Calculated properties

r2SCAN run on cubic NbMn₄Co (F4̄3m) (remark: doubtful) finished: bulk modulus = 168 GPa
MS-PBEl run on ZnHg3P8 (C2/m), +1.5% biaxial strain in the (100) plane, other dimensions held (remark: doubtful: a control may not isolate what it is meant to, or may not be quite as described) finished: density of states within about 0.4 eV of the Fermi level = 0.156 states/eV per atom
PBEsol run on ScHfAu4Si2 (Amm2) finished: volume = 17.1 Å³/atom
HSE06 run on tetragonal MnPd (P4/mmm), +3% biaxial strain in the (001) plane, other dimensions held (remark: not the ground state) finished: theoretical band gap = 0.00 eV
rev-vdW-DF2 run on PdPtSn2S6 (Cm) finished: volume = 23.4 Å³/atom
DD-RSH-CAM run on C3H6NSb (C2/c) finished: theoretical band gap = 5.84 eV
HSE06 run on cubic ZrB₁₂ (Fm3̄m), +2.4% biaxial strain in the (111) plane, other dimensions held (remark: without LO-TO splitting) finished: top optical phonon = 1072 cm-1; vs measured: unstrained ZrB12 (Fm-3m): highest zone-centre phonon = 1090 cm⁻¹ (single crystal, polarised Raman scattering)
r2SCAN run on orthorhombic PbSnMgTe₃ (Imm2), +1% biaxial strain in the (100) plane finished: energy relative to the unstrained cell = 1.571 meV/atom, mean in-plane stress, positive in tension = 0.805 GPa
PBEsol run on trigonal Fe₃Co₂ (P3̄m1), -4.5% biaxial strain in the (0001) plane finished: volume = 11.7 Å³/atom
r2SCAN run on tetragonal UAsTe (I4/mmm) finished: density of states within about 0.2 eV of the Fermi level = 0.928 states/eV per atom, spin polarisation near the Fermi level = 79.10 %, largest spin moment on one atom = 2.342 μB; vs measured: ordered moment = 1.29 μB (for U, neutron diffraction)
TPSS run on NbW2Al5 (P4/mmm) finished: density of states within about 0.2 eV of the Fermi level = 0.722 states/eV per atom
HISS run on hexagonal EuHgPb (P6₃mc) finished: density of states within about 0.2 eV of the Fermi level = 0.086 states/eV per atom, spin polarisation near the Fermi level = 50.42 %, largest spin moment on one atom = 7.002 μB
PBEsol run on trigonal Al₂B₂P₃As (P3m1) (remark: doubtful) finished: density of states within about 0.2 eV of the Fermi level = 0.085 states/eV per atom
OFR2 run on cubic TiRuPtZn (F4̄3m) finished: density of states within about 0.4 eV of the Fermi level = 0.203 states/eV per atom
HISS run on tetragonal Y₂Ni₄AlGe₃ (P4̄m2), +1.5% uniaxial strain along [100] finished: theoretical band gap = 0.00 eV
r²SCAN+D3(BJ) run on monoclinic C₆FI₂N₃O₆ (C2), +2% uniaxial strain along [001], other dimensions held finished: energy relative to the unstrained cell = 0.635 meV/atom, uniaxial stress, positive in tension = 0.613 GPa
MVS run on Na3BrI2 (Cm), Cm order with 50% unlike pairs finished: theoretical band gap = 5.02 eV
PBEsol run on tetragonal Fr₂CuCl₅ (P4/mmm) finished: spin polarisation near the Fermi level = 43.86 %, largest spin moment on one atom = 0.288 μB
vdW-DF-cx run on tetragonal BaRuO₄ (I4₁/amd) finished: largest spin moment on one atom = 0.963 μB
LDA run on monoclinic Y₃Cu₄Al₂ (C2/m) finished: density of states within about 0.2 eV of the Fermi level = 0.688 states/eV per atom
r²SCAN+D3(BJ) run on C2H4N2Se2 (P21/c), at 1 GPa finished: mean electron mass = 1.28 m_e
MACE-MPA-0 (machine-learned potential) run on Pb3Sn2CdTe6 (C2/m) finished: shear modulus (Hill average) = 18.47 GPa, Young's modulus (Hill average) = 47.72 GPa, Poisson's ratio (Hill average) = 0.292, longitudinal speed of sound in a polycrystal = 2.953 km/s, transverse speed of sound in a polycrystal = 1.602 km/s, elastic Debye temperature = 165.3 K
PBEsol run on orthorhombic Ti₅C₄N (Immm), +1.5% biaxial strain in the (010) plane finished: density of states within about 0.2 eV of the Fermi level = 0.209 states/eV per atom, energy relative to the unstrained cell = 8.319 meV/atom, mean in-plane stress, positive in tension = 8.939 GPa
r2SCAN run on monoclinic ordered K₁.₅Rb₁.₅H₂Cl (C2) finished: theoretical smallest direct gap = 4.167 eV